At the r2SCAN+U level, CoMgTeO6 [P-31c, #163] shows a V/N of 10.5 Å³/atom.
At the r2SCAN+U level, Fr2SrV4O12 [P4/mmm] shows a V/N of 18.8 Å³/atom.
According to r2SCAN+U, W2MnLa2Ba2O12 [R-3m, #166] has a V/N of 13.6 Å³/atom.
At the r2SCAN level, pyrargyrite (silver thioantimonite) [R3c, #161] shows a V/N of 22.8 Å³/atom. Measurements on it find a volume of 21.94 Å³/atom (diffraction).
According to r2SCAN+rVV10, Bi2AcK3S6 [C2/m, #12] has a V/N of 28.1 Å³/atom.
According to r2SCAN, URbO3Cl [P2_1/m, #11] has a V/N of 21.2 Å³/atom. When it is measured, the volume is 20.88 Å³/atom (296 K, diffraction).
According to r2SCAN, Bi3AlO6 [Cmc21] has a V/N of 15.0 Å³/atom.
At the r2SCAN level, NiYC [P4_2/mmc, #131] shows a V/N of 15.1 Å³/atom.
According to r2SCAN, MnAl12 [Im-3] has a V/N of 15.9 Å³/atom.
At the r2SCAN level, La3Si2O7Cl3 [P2_1, #4] shows a V/N of 16.4 Å³/atom. As measured, it has a volume of 16.28 Å³/atom (293 K, diffraction).
At the r2SCAN level, W2CuYBa4O12 [P4/mmm, #123] shows a V/N of 14.4 Å³/atom.
At the r2SCAN level, strontium metaniobate (SrNb2O6) [Pbam, #55] shows a V/N of 13.4 Å³/atom. When SrNb2O6 (P21/c) is measured, the volume is 13.18 Å³/atom (diffraction).
According to r2SCAN, MgCu2-type Ni2Yb has a V/N of 14.6 Å³/atom. When Ni2Yb (Fd-3m) is measured, the volume is 14.91 Å³/atom (diffraction).
According to r2SCAN, SrU2S5 [P21/c] has a V/N of 23.0 Å³/atom.
At the r2SCAN level, cerium oxytelluride (Ce2O2Te) [I4/mmm, #139] shows a V/N of 21.6 Å³/atom. As measured, Ce2O2Te (I4/mmm) has a volume of 21.57 Å³/atom (diffraction).
At the r2SCAN level, NaBa2ReO6 [Fm-3m] shows a V/N of 14.3 Å³/atom. In experiments on NaBa2ReO6 (Fm-3m), the volume is 14.18 Å³/atom (diffraction).
According to r2SCAN, DyBi2O4Br [P4/mmm] has a V/N of 17.4 Å³/atom. When it is measured, the volume is 17.17 Å³/atom (diffraction).
According to r2SCAN, U20Si16C3 [P6/mmm, #191] has a V/N of 20.0 Å³/atom.
According to r2SCAN, cubic double perovskite strontium zinc tungstate has a V/N of 12.5 Å³/atom. Experiment gives it a volume of 12.59 Å³/atom (diffraction).
According to r2SCAN, In3Y9N2 [P-3m1, #164] has a V/N of 24.4 Å³/atom.
At the r2SCAN+rVV10 level, CdSe [R3m] shows a V/N of 28.4 Å³/atom. As measured, CdSe (P63mc) has a volume of 28.05 Å³/atom (diffraction).
According to r2SCAN, strontium fluorosilicate (SrSiF6) [R-3m, #166] has a V/N of 11.6 Å³/atom.
According to r2SCAN+U, NbNi2BO6 [Pnma, #62] has a V/N of 9.8 Å³/atom. Measurements on it find a volume of 9.73 Å³/atom (diffraction).
According to r2SCAN, Mg4P6ON12 [I-43m] has a V/N of 11.5 Å³/atom.